Simulation summary

[DFT-PBEsol] tetragonal CoNiIn₂ (space group P4/mmm, no. 123), -0.8% equibiaxial strain in (001): lowest zone-centre optic mode frequency (negative when imaginary) = 115.0 cm-1
[DFT-PBE] SnCd2Te3 (space group I4/mmm), on the lattice of SnGe2Te3: density of electronic states g(E) within roughly 0.2 eV on either side of the Fermi level = 0.276 states/eV per atom
[DFT (LDA)] orthorhombic Mg₃ZnO₄ (space group Cmmm, no. 65): volume per atom = 9.3 Å³ per atom
[DFT-PBEsol] Cu2GaInO4 (space group P-3m1): average electron effective mass = 0.46 m_0
[DFT-PBE] monoclinic CrZrCN (space group Cm, no. 8) (remark: doubtful: it includes the strain energy of another functional's geometry): formation energy = -0.84 eV per atom
[AM05] orthorhombic TiSi₂O₆ (space group C222, no. 21), in the unit cell of SnSi₂O₆: average electron effective mass = 2.98 m_0
[DFT-PBEsol] CuPt-ordered InGaP₂, in the unit cell of InAlP₂: calculated direct band gap = 0.640 eV; vs experiment: unstrained Ga0.5In0.5P (CuPt-ordered, R3m): band gap = 1.85 eV (298 K, ordered alloy, smallest gap observed)
[MACE-MPA-0 (machine-learned potential)] trigonal MnNiAs₂ (space group P3̄m1, no. 164) (remark: not the ground state; doubtful: it relaxed to a cell whose proportions differ from the given one's by over 8%): volume per atom = 15.5 Å³ per atom
[DFT-r2SCAN] trigonal MgZn₃O₄ (space group P3m1, no. 156), +2.4% equibiaxial strain in (112̄0): energy relative to the unstrained structure = 8.415 meV/atom, average of the two in-plane principal stresses (tension taken as positive) = 4.873 GPa
[DFT-PBEsol] monoclinic Mn₄Se₃Te (space group Cm, no. 8), in the unit cell of Zn₄Se₃Te: density of electronic states g(E) within roughly 0.2 eV on either side of the Fermi level = 0.736 states/eV per atom, spin polarization ratio near the Fermi energy = -50.99 %, maximum atom-resolved spin moment = 4.197 μ_B
[AM05] rhombohedral CoPd (space group R3̄m, no. 166): density of electronic states g(E) within roughly 0.2 eV on either side of the Fermi level = 1.096 states/eV per atom, mean magnitude of the group velocity on the Fermi surface = 3.532 10⁵ m/s, spin polarization ratio near the Fermi energy = -74.35 %, maximum atom-resolved spin moment = 1.863 μ_B, energy relative to the P6̄m2 phase = 5.33 meV/atom; vs experiment: Co0.5Pd0.5 (alloy, Fm-3m): ordered moment = 1.97 μB (for Co, magnetic diffuse neutron scattering)
[DFT (LDA)] monoclinic Ga₄N₃F₃ (space group C2, no. 5): average electron effective mass = 0.21 m_0